First-principles data

SSeW (R3m, rhombohedral) / SCAN (remark: doubtful: it includes the strain energy of another functional's geometry) / enthalpy of formation -0.7 eV/atom
ordered SnSi$_{1.5}$Ge$_{1.5}$C (R3m, rhombohedral) / LDA (remark: doubtful: it includes the strain energy of another functional's geometry) / enthalpy of formation 0.5 eV/atom
As$_{2}$Ga$_{6}$InSb$_{5}$ (R3m, rhombohedral) / PET-OMAD-S (machine-learned potential) / enthalpy of formation -0.2 eV/atom
CoFe$_{6}$Ni$_{2}$Pd (P4mm, tetragonal) / PBEsol / enthalpy of formation 0.0 eV/atom
Ni$_{5}$Y (P6/mmm, hexagonal) / PBEsol / enthalpy of formation -0.3 eV/atom [observed: formation enthalpy -204.6 kJ/mol (298 K, experimental value quoted from Pasturel et al.)]
Ga$_{2}$NP (R3m, rhombohedral) / PBEsol / enthalpy of formation -0.2 eV/atom
BiNaO$_{6}$Zr$_{2}$ (C2/m, monoclinic) / revPBE (remark: doubtful: it includes the strain energy of another functional's geometry) / enthalpy of formation -2.4 eV/atom
TiNbSiGe (Pmmn) / PBE / enthalpy of formation -0.4 eV/atom
HfO$_{4}$W (P2$_{1}$, monoclinic) / PBEsol / enthalpy of formation -2.6 eV/atom
bismuth telluride chloride (P6$_{3}$mc, hexagonal) / r2SCAN+D3(BJ) / enthalpy of formation -0.7 eV/atom [observed: formation enthalpy -165.2 kJ/mol (298 K, from decomposition vapour pressure data)]
hafnium ditelluride (P$\bar{3}$m1, trigonal), nanosheet, thickness 1 layer / SCAN (remark: doubtful: it includes the strain energy of another functional's geometry) / enthalpy of formation -0.8 eV/atom
rutile magnesium fluoride / PBEsol / enthalpy of formation -3.5 eV/atom [observed: formation enthalpy -1124.2 kJ/mol (298 K)]
ordered NiGe$_{0.5}$Si$_{0.5}$ (Pmn2$_{1}$, orthorhombic) / PBEsol (remark: doubtful: it includes the strain energy of another functional's geometry) / enthalpy of formation -0.5 eV/atom
NiPdPt$_{2}$Si$_{4}$ (Pm, monoclinic) / PBEsol / enthalpy of formation -0.7 eV/atom
GeO$_{4}$Pb (Pmn2$_{1}$, orthorhombic) / LDA / enthalpy of formation -1.5 eV/atom
ScGeSbTe4 (R3m) / rSCAN (remark: doubtful: it includes the strain energy of another functional's geometry) / enthalpy of formation -0.3 eV/atom
Se$_{4}$SnTa (P2/m, monoclinic), nanosheet, thickness 1 layer / rev-vdW-DF2 / enthalpy of formation -0.5 eV/atom
Ba-122 (Ba-122) / PBE (remark: doubtful) / enthalpy of formation -0.6 eV/atom
Bi$_{2}$SnZn (R3m, rhombohedral) / SevenNet-0 (machine-learned potential) / enthalpy of formation 0.1 eV/atom
As$_{3}$I$_{3}$Te$_{2}$W$_{4}$ (Pm, monoclinic), nanosheet, thickness 1 layer / PET-OMAD-S (machine-learned potential) (remark: doubtful: it includes the strain energy of another functional's geometry) / enthalpy of formation 0.2 eV/atom
BiAs (R3m) / PET-OMat-S (machine-learned potential) / enthalpy of formation 0.0 eV/atom
lithium metathiogermanate (Cc, monoclinic) / PBE / enthalpy of formation -0.9 eV/atom
AgCaZn (C2/m, monoclinic) / PET-OMat-S (machine-learned potential) / enthalpy of formation -0.3 eV/atom
ordered Hf$_{0.25}$Ti$_{0.75}$ (P4/mmm, tetragonal) / LDA (remark: doubtful: it includes the strain energy of another functional's geometry) / enthalpy of formation 0.1 eV/atom
CaIn2 (P63/mmc) / MACE-MPA-0 (machine-learned potential) / enthalpy of formation -0.4 eV/atom
AsIn$_{3}$PSb (Imm2, orthorhombic) / PBEsol / enthalpy of formation -0.1 eV/atom
MoTa$_{3}$W$_{4}$ (Pmm2, orthorhombic) / PBE (remark: doubtful: it includes the strain energy of another functional's geometry) / enthalpy of formation 0.1 eV/atom
ScInN2 (Pmmn) / PBEsol / enthalpy of formation -0.9 eV/atom
ordered CdTe$_{0.25}$Se$_{0.75}$ (P6$_{3}$mc, hexagonal) / PBE (remark: doubtful: it includes the strain energy of another functional's geometry) / enthalpy of formation -0.6 eV/atom
K$_{5}$Sb$_{3}$Sr$_{2}$ (I4/mmm, tetragonal) / PBEsol / enthalpy of formation -0.6 eV/atom
ordered Si$_{0.5}$Ge$_{0.5}$ (P$\bar{6}$m2, hexagonal) / r2SCAN / enthalpy of formation 0.0 eV/atom
ordered Ta$_{0.75}$Nb$_{0.25}$P (C2, monoclinic) / PBEsol / enthalpy of formation -1.0 eV/atom